Simulation summary

1. TiSi₂C₃ in P3m1, under an applied pressure of 15 GPa: PET-OMAD-S (machine-learned potential) isotropic average of the lattice thermal conductivity tensor at room temperature 123.2 W/m·K, lattice contribution to the thermal conductivity normal to the c axis at room temperature 158.4 W/m·K, κ_ph ∥ c at room temperature 52.76 W/m·K, isotropic average of the lattice thermal conductivity tensor at room temperature in the absence of isotopic disorder 139.0 W/m·K
2. InAl₂P₂As in P3m1, +4.5% (101̄0) biaxial strain: PET-MAD-S 1.6 (machine-learned potential) isotropic average of the lattice thermal conductivity tensor at room temperature 20.64 W/m·K, lattice contribution to the thermal conductivity normal to the c axis at room temperature 25.81 W/m·K, κ_ph ∥ c at room temperature 10.28 W/m·K, isotropic average of the lattice thermal conductivity tensor at room temperature in the absence of isotopic disorder 20.66 W/m·K
3. layered lithium cobaltate: PBEsol isotropic average of the lattice thermal conductivity tensor at room temperature 27.18 W/m·K, lattice contribution to the thermal conductivity normal to the c axis at room temperature 36.91 W/m·K, κ_ph ∥ c at room temperature 7.702 W/m·K, isotropic average of the lattice thermal conductivity tensor at room temperature in the absence of isotopic disorder 27.60 W/m·K; vs expt.: thermal conductivity = 4 W/(m K) (polycrystal, 280 K, steady-state)
4. spinel MgIn2O4 in Fd-3m: PET-MAD-S 1.6 (machine-learned potential) isotropic average of the lattice thermal conductivity tensor at room temperature 24.60 W/m·K, isotropic average of the lattice thermal conductivity tensor at room temperature in the absence of isotopic disorder 24.70 W/m·K
5. stannite-type copper magnesium tin selenide: r2SCAN (remark: doubtful) isotropic average of the lattice thermal conductivity tensor at room temperature 4.875 W/m·K, lattice contribution to the thermal conductivity normal to the c axis at room temperature 4.961 W/m·K, κ_ph ∥ c at room temperature 4.705 W/m·K, isotropic average of the lattice thermal conductivity tensor at room temperature in the absence of isotopic disorder 4.932 W/m·K
6. Mg3ZnO4 in P-43m, at 16 GPa: PET-OMAD-S (machine-learned potential) isotropic average of the lattice thermal conductivity tensor at room temperature 31.46 W/m·K, isotropic average of the lattice thermal conductivity tensor at room temperature in the absence of isotopic disorder 33.67 W/m·K
7. B3 magnesium selenide, -1.5% (110) biaxial strain: PET-MAD-S 1.6 (machine-learned potential) isotropic average of the lattice thermal conductivity tensor at room temperature 23.90 W/m·K, isotropic average of the lattice thermal conductivity tensor at room temperature in the absence of isotopic disorder 26.31 W/m·K
8. beta-tellurium(VI) oxide, -1.5% uniaxial deformation along [0001]: PET-OMAD-S (machine-learned potential) isotropic average of the lattice thermal conductivity tensor at room temperature 44.09 W/m·K, lattice contribution to the thermal conductivity normal to the c axis at room temperature 38.26 W/m·K, κ_ph ∥ c at room temperature 55.73 W/m·K, isotropic average of the lattice thermal conductivity tensor at room temperature in the absence of isotopic disorder 45.84 W/m·K
9. Al₃NAs₂ in I4̄m2: PET-MAD-S 1.6+D3(BJ) (machine-learned potential) isotropic average of the lattice thermal conductivity tensor at room temperature 24.63 W/m·K, lattice contribution to the thermal conductivity normal to the c axis at room temperature 26.44 W/m·K, isotropic average of the lattice thermal conductivity tensor at room temperature in the absence of isotopic disorder 24.64 W/m·K
10. Sr2SnO4 in Pbam: PET-OMat-S (machine-learned potential) isotropic average of the lattice thermal conductivity tensor at room temperature 6.229 W/m·K, isotropic average of the lattice thermal conductivity tensor at room temperature in the absence of isotopic disorder 6.262 W/m·K
11. c-boron monophosphide, -2.4% uniaxial deformation along [001]: PET-OMAD-S (machine-learned potential) isotropic average of the lattice thermal conductivity tensor at room temperature 476.6 W/m·K, lattice contribution to the thermal conductivity normal to the c axis at room temperature 489.5 W/m·K, κ_ph ∥ c at room temperature 450.9 W/m·K, isotropic average of the lattice thermal conductivity tensor at room temperature in the absence of isotopic disorder 530.6 W/m·K; vs expt.: unstrained BP (F-43m): thermal conductivity = 540 W/(m K), thermal conductivity = 350 W/(m K) (300 K); unstrained BP (zincblende, F-43m): thermal conductivity = 4.6 W/(cm K)
12. BeCdHgSe₃ in P3m1: PBEsol (remark: doubtful) isotropic average of the lattice thermal conductivity tensor at room temperature 1.166 W/m·K, κ_ph ∥ c at room temperature 0.958 W/m·K, isotropic average of the lattice thermal conductivity tensor at room temperature in the absence of isotopic disorder 1.174 W/m·K
13. BiAsTe3 in P21/m: PET-OMAD-S (machine-learned potential) (remark: doubtful) isotropic average of the lattice thermal conductivity tensor at room temperature 0.789 W/m·K, isotropic average of the lattice thermal conductivity tensor at room temperature in the absence of isotopic disorder 0.790 W/m·K
14. CaAl2C2 in P-3m1: PBEsol isotropic average of the lattice thermal conductivity tensor at room temperature 27.60 W/m·K, lattice contribution to the thermal conductivity normal to the c axis at room temperature 32.18 W/m·K, κ_ph ∥ c at room temperature 18.45 W/m·K, isotropic average of the lattice thermal conductivity tensor at room temperature in the absence of isotopic disorder 28.38 W/m·K
15. Al₂PSb in R3m, under an applied pressure of 4 GPa: PET-MAD-S 1.6+D3(BJ) (machine-learned potential) isotropic average of the lattice thermal conductivity tensor at room temperature 32.09 W/m·K, lattice contribution to the thermal conductivity normal to the c axis at room temperature 34.14 W/m·K, κ_ph ∥ c at room temperature 27.99 W/m·K, isotropic average of the lattice thermal conductivity tensor at room temperature in the absence of isotopic disorder 32.54 W/m·K
16. NaBeAs in P6₃/mmc: PBEsol (remark: doubtful: two programs disagree under PBEsol) isotropic average of the lattice thermal conductivity tensor at room temperature 10.40 W/m·K, lattice contribution to the thermal conductivity normal to the c axis at room temperature 14.34 W/m·K, κ_ph ∥ c at room temperature 2.529 W/m·K, isotropic average of the lattice thermal conductivity tensor at room temperature in the absence of isotopic disorder 10.40 W/m·K